compound, symmetry, case, experiment, theory, result
CrMn, "Pm-3m, cubic", -, -, r²SCAN, bulk modulus B 84 GPa
ErSbO4, "P21/c, monoclinic", -, -, r²SCAN, E_form -2.7 eV atom⁻¹
K2YCuSb2, "P-4m2, tetragonal", pair: Cu Y, -, "PET-MAD, in a cluster expansion on structures that the potential relaxed and DFT didn't", disordering temperature T_dis (MLIP-CE) 2391 K; T for full site disorder (MLIP-based CE) 2615 K; fraction of antisite defects at 1000 K (ML potential cluster expansion) 0.0 %; energy of ordering from the cluster expansion of a machine-learned force field 76 meV atom⁻¹
K3FeF6, "R-3, rhombohedral", -, -, r2SCAN+U, E_form -2.9 eV atom⁻¹
K4MgP2, "R-3m, rhombohedral", -, -, r²SCAN, E_form -0.5 eV atom⁻¹
monoclinic yttrium niobate, -, -, "band gap = 4.1 eV (powder, absorption edge and luminescence excitation)", r2SCAN+rVV10, calculated VBM–CBM gap 4.1 eV
Be2GaBS5, "P1, triclinic", -, -, "a learned potential, on a structure that the potential relaxed and DFT didn't", "equilibrium volume V0 from ML force field relaxation only (no DFT relaxation) 15.93 Å3/atom; MLIP formation energy (MLIP-relaxed structure, no DFT relaxation) -0.940 eV atom⁻¹; energy relative to competing phases from a machine-learning potential, on a geometry optimized with the potential but not with DFT 37 meV atom⁻¹"
NbMnCo2As2, "I-42d, tetragonal", -, -, GGA-PBE, magnetic moment per atom 0.7 μB per atom
Hg2AlCrF5, "Cmmm, orthorhombic", -, -, r2SCAN+U, magnetic moment per atom 0.0 μB per atom
Mg3MnH7, "P63/mmc, hexagonal", -, -, r²SCAN, calculated minimum vertical gap between the valence and conduction bands 2.10 eV
lithium orthothiostannate, "I-42m, tetragonal", -, -, r2SCAN+rVV10, magnetic moment per atom 0.0 μB per atom
AgGdO2, "R-3m, rhombohedral", -, -, r²SCAN, calculated VBM–CBM gap 2.9 eV
Cs2LiCoCl6, "R-3m, rhombohedral", -, -, HSE, calculated minimum vertical gap between the valence and conduction bands 3.31 eV
LiLaAs2, "P4/nmm, tetragonal", -, -, GGA-PBE, ρ 5.56 g/cc; energy relative to competing phases 1 meV atom⁻¹; atomisation energy per atom 3.99 eV atom⁻¹; DOS at the Fermi level 0.20 per eV per atom
K2AlH5, P4/mmm, -, -, r²SCAN, ρ 1.49 g/cc; energy relative to competing phases -26 meV atom⁻¹; atomisation energy per atom 2.44 eV atom⁻¹
LaYCo6Ni4, "P6/mmm, hexagonal", -, -, r²SCAN, ρ 8.06 g/cc; energy relative to competing phases 79 meV atom⁻¹; atomisation energy per atom 4.67 eV atom⁻¹; DOS at the Fermi level 0.97 per eV per atom
K2MnPdF6, "Fm-3m, cubic", -, -, HSE, average volume per atom 15 Å3/atom
Mg2ZnN2, "Cc, monoclinic", -, -, HSE, average volume per atom 12 Å3/atom
cesium chlorochromate, "R3m, rhombohedral", no spin, -, r2SCAN+U, calculated VBM–CBM gap 3.3 eV
Li3In, "Fm-3m, cubic", -, -, r²SCAN, average volume per atom 18 Å3/atom
Be(BF4)F, Cmc21, -, -, r²SCAN, E_form -3.2 eV atom⁻¹
Co2TaGa, Fm-3m, -, -, r²SCAN, magnetic moment per atom 0.5 μB per atom
MgNiGe, "P4/nmm, tetragonal", -, "MgNiGe (Pnma): volume = 15.25 Å³/atom (293 K, diffraction)", r2SCAN+rVV10, average volume per atom 15 Å3/atom
Y7Pt3, "P63mc, hexagonal", -, -, r²SCAN, magnetic moment per atom 0.2 μB per atom
Li3MnFe2F12, "Imm2, orthorhombic", -, -, r2SCAN+U, ρ 3.54 g/cc; energy relative to competing phases 9 meV atom⁻¹
Li2MgF4, "Imma, orthorhombic", -, -, HSE, calculated VBM–CBM gap 9.8 eV
Mn3TiTe4, P-3m1, -, -, r²SCAN, E_form -0.6 eV atom⁻¹
NaCrTiO4, "Pnma, orthorhombic", -, -, r2SCAN+U, magnetic moment per atom 0.0 μB per atom
CsNaBe2F6, "I4/mmm, tetragonal", -, -, r²SCAN, magnetic moment per atom 0.0 μB per atom
K2NiFeO4, "I-4, tetragonal", -, -, r²SCAN, magnetic moment per atom 0.2 μB per atom
dimanganese nitride, "P4/mmm, tetragonal", -, Mn2N (phase not stated): density = 6.572 g/cm³ (X-ray density), r²SCAN, ρ 6.07 g/cc; energy relative to competing phases 8 meV atom⁻¹; atomisation energy per atom 4.23 eV atom⁻¹; DOS at the Fermi level 0.41 per eV per atom
Ti4PbBi, "I4mm, tetragonal", -, -, r²SCAN, highest magnetic moment on any atom 0.98 μ_B; magnetic polarization J 0.14 T; abs((N_↑ − N_↓)/(N_↑ + N_↓)) at EF 27 %